{"compound": "Ca1 O1", "space_group": "P6_3mc, hexagonal", "experiment": "Ca1 O1 (Fm-3m): volume 13.95 Å³/atom (298 K, diffraction)", "method": "GGA-PBEsol", "volume [Å³ per atom]": 17.3}